First-principles data

When barium strontium fluoride (BaSrF<sub>4</sub>) (P4/mmm) is calculated with PET-MAD-S 1.6 (machine-learned potential) (remark: without LO-TO splitting), the maximum zone-center phonon frequency (no LO-TO splitting) is 339 1/cm. When an atomically thin sheet of FeSe (iron selenide) is calculated with DFT-LDA (remark: doubtful), the DOS within ~0.2 eV of E<sub>F</sub> is 0.683 states/eV per atom. We ran MACE-MPA-0 (machine-learned potential) on NbTa2C2Si (P-3m1) and found that its incompressibility is 179 GPa. When TiSnS<sub>3</sub>Se (P3m1) is calculated with DFT (r2SCAN), the calculated minimum direct energy gap is 0.397 eV. When ottemannite tin sesquisulfide (shear strain of +2.25% between the [010] and [001] directions) is calculated with rev-vdW-DF2, the direction-averaged hole mass m<sub>h</sub> (harmonic mean) is 0.718 m0, the ΔE vs. the undeformed cell is 0.702 meV per atom and the τ is 0.425 GPa. We ran GW (G₀W₀@LDA) on rhombohedral barium titanate (R3m) (under biaxial strain of +2% in the (0001) plane) and found that its calculated minimum direct energy gap is 4.991 eV. When unstrained BaTiO3 (tetragonal, P4mm) is measured, the smallest direct gap is 3.05 eV (single crystal, 298 K, from k^2 extrapolation, optical absorption edge). We ran DFT (r2SCAN) on ZrTaPtZn intermetallic (P4mm) and found that its ρ<sub>calc</sub> is 12.72 g/cm3, its avg. NN distance r<sub>NN</sub> is 2.795 Å, its lattice constant a is 3.443 Å, its lattice parameter c is 5.869 Å and its average distance from the Zr site to its 14 nearest neighbors is 3.054 Å. We ran LAK on PbSrNb2O6 (P4/mmm) and found that its DOS within ~0.2 eV of E<sub>F</sub> is 0.313 states/eV per atom. We ran DFT (r2SCAN) on gallium aluminum phosphide (GaAl<sub>6</sub>P<sub>7</sub>) (Cm) and found that its calculated minimum direct energy gap is 2.232 eV. We ran GW (G₀W₀@PBEsol) on In4Te2SeS (P3m1) (remark: doubtful: the step to a band edge, which was taken from another method's bands, may not hold here) and found that its calculated bandgap energy is 0.0 eV. When aluminum gallium arsenide (Al<sub>4</sub>Ga<sub>3</sub>As<sub>7</sub>) (R3m) (R3m site ordering, fraction of unlike pairs = 14%) is calculated with DFT (PBE), the volume is 24 Å³/atom. We ran DFT (PBE) on LiAgGeS<sub>3</sub> (P2<sub>1</sub>) (under biaxial strain of -1% in the (001) plane) and found that its ΔE vs. the undeformed cell is 0.855 meV per atom and its direction-averaged in-plane stress σ<sub>ip</sub> (positive for tension) is -0.627 GPa. We ran RPBE on ScNbO4 (P-4m2) and found that its direction-averaged hole mass m<sub>h</sub> (harmonic mean) is 1.283 m0. We ran DFT (PBE) on Ga2PAs (P3m1) and found that its ρ<sub>calc</sub> is 4.580 g/cm3, its avg. NN distance r<sub>NN</sub> is 2.414 Å, its lattice constant a is 3.964 Å, its lattice parameter c is 6.535 Å and its average distance from the Ga site to its 4 nearest neighbors is 2.436 Å. When copper indium oxide (CuIn<sub>2</sub>O<sub>4</sub>) (Fd-3m) is calculated with MACE-MPA-0 (machine-learned potential), the volume is 13 Å³/atom. Measurements on CuIn2O4 (I4/mmm) find a volume of 13.51 Å³/atom (diffraction). When anatase titanium dioxide (-0.5% [110] uniaxial strain) is calculated with Buckingham (force field), the volume is 11 Å³/atom. Experimentally, unstrained TiO2 (I41/amd) has a volume of 11.36 Å³/atom (diffraction).